DFT results

At the GFN1-xTB (tight binding) level, MoWZr₂S₈ in No. 156 (uniaxial [11̄00] strain of +0.75%) (remark: doubtful: it relaxed to a cell whose proportions differ from the given one's by over 8%) shows an energy relative to the unstrained structure of 0.377 meV/atom and a uniaxial tensile stress (negative in compression) of 0.835 GPa. At the PBE0@PBE level, HfSi₅N₈ in No. 82 (uniaxial [001] strain of +0.8%) shows a theoretical band gap Eg of 5.47 eV. At the rev-vdW-DF2 level, Ag2CoAl in P4/mmm (remark: doubtful) shows a mean density of states in a window of roughly ±0.2 eV centred on EF of 0.601 states/eV per atom. At the PBE level, CdMgSSe in No. 156 (keeping the MgZnSSe lattice) shows a mean nearest-neighbor separation of 2.449 angstrom and a mean Cd-site bond distance (CN = 4) of 2.538 angstrom. In experiments on CsPbBr1.5Cl1.5 (alloy, Pnma), the band gap is 2.72 eV. According to HSE06@PBE, Cs2Pb2Cl3Br3 in Cm has a theoretical minimum vertical band gap of 2.119 eV. At the PBEsol level, NaLiAg2In4S8 in C2 (+4.5% biaxial strain in the (001) plane, other dimensions held) shows a theoretical minimum vertical band gap of 0.948 eV. At the PBE level, AlGaIn₂N₄ in No. 8 (uniaxial [100] strain of +1.5%) shows a CBM effective mass of 0.10 m0. According to r²SCAN, MgZnZr4O10 in Amm2 has a θD from the mean sound velocity of 488.9 K. According to HSEsol, Y₅Si₃Ge in No. 193 has a theoretical band gap Eg of 0.00 eV. At the PBE level, AlGa₂YN₄ in No. 111 shows a theoretical band gap Eg of 1.60 eV. According to PBEsol, V₆BC₃ in No. 38 has a mean density of states in a window of roughly ±0.2 eV centred on EF of 0.500 states/eV per atom. At the PBE level, L12 Pt3In in Pm-3m (remark: doubtful) shows a mean density of states in a window of roughly ±0.2 eV centred on EF of 0.739 states/eV per atom. At the PBE level, NiPtSi₂ in No. 31 (ε = +2.25% along [010], all other strain components zero) shows a mean nearest-neighbor separation of 2.378 angstrom, a minimum first-shell coordination distance d_min of Ni of 2.379 angstrom and a d_max from Ni to its first coordination shell of 2.873 angstrom. According to PBEsol, CrW₃Ta₂C₆ in No. 8 has a mean Cr-site bond distance (CN = 6) of 2.157 angstrom. At the PBE level, InGaAlP3 in P3m1 (-1% biaxial strain in the (0001) plane) shows a theoretical band gap Eg of 1.06 eV. According to PET-MAD-S 1.6 (machine-learned potential), V₂Se₈I in No. 97 (remark: without LO-TO splitting) has a maximum zone-center phonon frequency (no LO-TO splitting) of 347 cm-1. At the PET-MAD-S 1.6 (machine-learned potential) level, TaHfO₄ in No. 166 shows a V/N of 10.5 Å³/atom. According to BLYP, AlSc₃O₆ in No. 146 (remark: doubtful) has an orientationally averaged effective hole mass (harmonic average) of 1.374 m0. At the PBE level, Ti₃HfSi₄ in No. 47 (under biaxial strain of +4.5% in the (010) plane) shows a cell parameter a of 3.863 angstrom, a unit cell dimension b of 4.053 angstrom, a unit-cell parameter c of 7.988 angstrom, a calculated density of 5.768 g/cc, a mean nearest-neighbor separation of 2.755 angstrom and a minimum first-shell coordination distance d_min of Ti of 2.738 angstrom. According to SevenNet-l3i5 (machine-learned potential), Bi₄AsO₄I in No. 12 (uniaxial [100] strain of +2.25%) has a V/N of 21.3 Å³/atom. When InP (F-43m) is measured, the shear modulus is 34.3 GPa (isotropic average of measured elastic constants), the Young's modulus is 89 GPa, the C11 is 102.2 GPa (zinc blende, 300 K), the C12 is 57.6 GPa (cubic ZnS structure) and the C44 is 44.2 GPa (zinc-blende, single crystal, 298 K, average of three measurements, ultrasound velocity). At the PBEsol level, InP shows a Voigt–Reuss–Hill shear modulus of 32.36 GPa, an aggregate Young's modulus Y (VRH) of 83.57 GPa, a single-crystal elastic constant C11 of 94.50 GPa, a single-crystal elastic constant C12 of 52.75 GPa and a single-crystal elastic constant C44 of 43.42 GPa. According to r²SCAN, HgSnSeTe in P4/mmm (on the lattice of PbSnSeTe) has a mean density of states in a window of roughly ±0.2 eV centred on EF of 0.326 states/eV per atom and an average band velocity magnitude at EF of 6.520 10⁵ m/s. According to r²SCAN+D3(BJ), SnSiGe₂O₈ in No. 10 (remark: doubtful: the differences between the cells may be largely numerical noise or rounding) has an orientationally averaged effective hole mass (harmonic average) of 1.464 m0. At the PET-OMat-S (machine-learned potential) level, α′-FeCo (under biaxial strain of -2.4% in the (001) plane) (remark: without LO-TO splitting) shows a maximum zone-center phonon frequency (no LO-TO splitting) of 249 cm-1.